First-principles data

At the revTPSS level, rock-salt MgS (Fm-3m) shows a lattice constant a of 5.214 angstrom. As measured, it has a = 5.2 Å (cubic, 298 K).

According to PBE+U, K$_{3}$Cr$_{2}$P$_{3}$S$_{12}$ (P2$_{1}$/c) (remark: it relaxed far from the starting structure) has a lattice constant a of 10.071 angstrom, a cell length b of 12.811 angstrom, a unit-cell edge length c of 19.758 angstrom and a unit cell parameter beta of 113.74 °.

According to LAK, CdMoTeO6 (P-421m) has a lattice constant a of 5.324 angstrom and a unit-cell edge length c of 9.220 angstrom. Measurements on it find a = 5.284 Å (tetragonal).

According to OFR2, orthorhombic PdS$_{2}$ has a lattice constant a of 5.457 angstrom, a cell length b of 5.547 angstrom and a unit-cell edge length c of 7.696 angstrom. When it is measured, a = 5.46, b = 5.541, c = 7.531 Å (powder, on the paper's own axes).